DFT results

Task: estimate the PET-OMat-S (machine-learned potential) result for monoclinic Tl$_{3}$In$_{2}$I$_{5}$ (space group C2/m, no. 12).
Answer: volume per atom 44.5 Å3/atom

In experiments on Ge (Fd-3m), the volume is 22.64 Å³/atom (298 K, diffraction).
Q: What does r²SCAN give for hexagonal-diamond Ge (space group P6$_{3}$/mmc, no. 194)?
A: The volume per atom is 22.8 Å3/atom.

Task: estimate the PBEsol result for cubic TaNbMoMn (space group F-43m, no. 216).
Answer: volume per atom 15.2 Å3/atom

Q: What does PBEsol give for tetragonal BaFeRhP$_{2}$ (space group I-4m2, no. 119)?
A: The volume per atom is 18.3 Å3/atom.

Task: estimate the PBEsol result for triclinic CuAg$_{3}$Si$_{2}$S$_{2}$Se$_{4}$ (space group P1, no. 1).
Answer: volume per atom 21.6 Å3/atom

Task: estimate the EAM (force field) result for triclinic Co$_{2}$Ni$_{2}$PdPt$_{5}$Cu$_{6}$ (space group P1, no. 1).
Answer: volume per atom 12.7 Å3/atom

Task: estimate the r²SCAN result for monoclinic Fe$_{3}$Pt$_{4}$Ni$_{2}$ (space group C2/m, no. 12).
Answer: volume per atom 13.4 Å3/atom

Task: estimate the HSE06 result for monoclinic ordered Hf$_{0.5}$Ti$_{1.5}$VTa$_{2}$C$_{5}$ (space group Pm, no. 6).
Answer: volume per atom 10.4 Å3/atom

Q: What does PBEsol give for orthorhombic ordered Zr$_{0.75}$Ti$_{0.25}$O$_{2}$ (space group Immm, no. 71)?
A: The volume per atom is 12.1 Å3/atom.

When WAlO4 (C2/m) is measured, the volume is 9.78 Å³/atom (diffraction).
Task: estimate the PBEsol result for tetragonal WAlO$_{4}$ (space group I4$_{1}$/a, no. 88).
Answer: volume per atom 10.2 Å3/atom

Q: What does PET-OMat-S+D3(BJ) (machine-learned potential) give for Zr2TiS3Se3 (space group R3)?
A: The volume per atom is 22.0 Å3/atom.

Q: What does r²SCAN give for triclinic In$_{2}$GaB$_{7}$N$_{10}$ (space group P1, no. 1)?
A: The volume per atom is 7.9 Å3/atom.

Task: estimate the HSE06 result for Ca4Pb6As6O24BrCl (space group P-3).
Answer: volume per atom 15.7 Å3/atom

Q: What does PBEsol give for Ba6SbAsCl2Br4 (space group I4/mmm, #139)?
A: The volume per atom is 40.2 Å3/atom.

Task: estimate the r²SCAN result for monoclinic Ba$_{2}$HgPSb (space group P2$_{1}$/m, no. 11).
Answer: volume per atom 36.0 Å3/atom

Task: estimate the r2SCAN+D3(BJ)-ATM result for Li3AcAs2 (space group C2/m).
Answer: volume per atom 20.2 Å3/atom

Q: What does MACE-MPA-0 (machine-learned potential) give for Pd4Ni4SnGe3 (space group Fmm2)?
A: The volume per atom is 14.6 Å3/atom.

Measurements on VOF3 (P21/c) find a volume of 13.02 Å³/atom (183 K, diffraction).
Q: What does PET-OMAD-S+D3(BJ) (machine-learned potential) give for orthorhombic VOF$_{3}$ (space group Cmc2$_{1}$, no. 36) (remark: doubtful: it relaxed to a cell whose proportions differ from the given one's by over 8%)?
A: The volume per atom is 12.7 Å3/atom.

Q: What does PBEsol give for monoclinic La$_{2}$YBiTe$_{2}$ (space group C2, no. 5)?
A: The volume per atom is 32.0 Å3/atom.

Q: What does LDA give for orthorhombic ordered InTe$_{0.75}$S$_{0.25}$ (space group Fmm2, no. 42)?
A: The volume per atom is 28.0 Å3/atom.

Q: What does PBEsol give for orthorhombic Sn$_{2}$OFBr (space group Cmme, no. 67)?
A: The volume per atom is 19.7 Å3/atom.

Task: estimate the r²SCAN result for Ba4In4AsP3 (space group Pm).
Answer: volume per atom 30.9 Å3/atom

Task: estimate the r²SCAN result for monoclinic PtPdV$_{6}$SiGe$_{3}$ (space group Pm, no. 6).
Answer: volume per atom 13.9 Å3/atom

Q: What does PET-OMat-S (machine-learned potential) give for monoclinic Fe$_{2}$Co$_{3}$Pd$_{2}$ (space group C2/m, no. 12)?
A: The volume per atom is 12.5 Å3/atom.

Q: What does PBEsol give for tetragonal Nb$_{3}$Ir$_{4}$Zn (space group P4/mmm, no. 123)?
A: The volume per atom is 15.1 Å3/atom.

Q: What does PBEsol give for monoclinic Ti$_{4}$C$_{3}$Sb (space group C2/m, no. 12)?
A: The volume per atom is 12.3 Å3/atom.

Task: estimate the r²SCAN result for monoclinic V$_{8}$AlGe$_{2}$ (space group C2/m, no. 12).
Answer: volume per atom 13.6 Å3/atom

Experimentally, AgInTe2 (I-42d) has a volume of 33.02 Å³/atom (diffraction).
Task: estimate the r²SCAN result for AgInTe2 (space group R3m).
Answer: volume per atom 34.2 Å3/atom

Q: What does PET-OMat-S (machine-learned potential) give for tetragonal NaAgC$_{2}$ (space group P4/mmm, no. 123)?
A: The volume per atom is 19.2 Å3/atom.

Q: What does vdW-DF3-opt2 give for tetragonal KHBr$_{2}$ (space group I4/mcm, no. 140)?
A: The volume per atom is 26.5 Å3/atom.

Q: What does r²SCAN give for tetragonal YNbSi (space group P4/nmm, no. 129)?
A: The volume per atom is 20.8 Å3/atom.

Experiment gives Al2Cu (I4/mcm) a volume of 14.96 Å³/atom (diffraction).
Q: What does PBEsol give for theta-Al2Cu (space group I4/mcm)?
A: The volume per atom is 14.5 Å3/atom.